| crystal | space group | case | method | calculated band-gap energy [eV] | lab value |
|---|---|---|---|---|---|
| NbMoO4 | - | freestanding sheet | r²SCAN | 0.0 | - |
| Sc2InN3 | - | (001) thin film, t_film ≈ 10 Å, surface ∥ parent {110}_cubic, outermost Sc → Y | GGA-PBEsol | 0.5 | - |
| zincblende AlN | - | - | GW (G0W0 from PBEsol) | 4.8 | band gap = 5.34 eV (zinc blende, indirect) |
| LiOH | P4/nmm | freestanding sheet, 2 layers thick | HSE06+D4 | 5.4 | - |
| HfZrCSi | Pmc21 | - | r²SCAN | 0.0 | - |
| monoclinic NaOH | P21/m | - | PBE+D3(BJ) | 3.2 | - |
| CdSnSiGeO7 | P1 | - | r²SCAN | 2.7 | - |
| ordered Hf0.5Zr0.5SiO4 | I-4 | - | HSE06+D3(BJ) | 6.2 | - |
| Al2InGa3Sb6(10-10) surface | P31m | 6.6 Å thick | PW91 | 0.6 | - |
| Cd3SeTe2 | Imm2 | - | HSE06@PBE | 1.2 | - |
| MoSeTe | P-3m1 | freestanding sheet, 2 layers thick | DFT-LDA | 0.6 | - |
| CuInTe2 | P3m1 | - | HSE | 0.0 | CuInTe2 (I-42d): band gap = 1.0 eV |
| Ta3Ge2Si4 | - | (001) thin film, approximately 13 Å in thickness, {0001}-oriented with respect to the parent hexagonal axes | GGA-PBEsol | 0.0 | - |
| orthorhombic CaTiO3 | - | - | r²SCAN | 2.9 | band gap = 3.4 eV |
| L12 Pd3Sn | Pm-3m | (111) surface, 13.8 Å film | GGA-PBE | 0.0 | - |
| MoB(110) surface | I41/amd | 5.5 Å thick | DFT-LDA | 0.0 | bulk MoB (α, I41/amd): band gap = 0 eV (metallic, no gap) |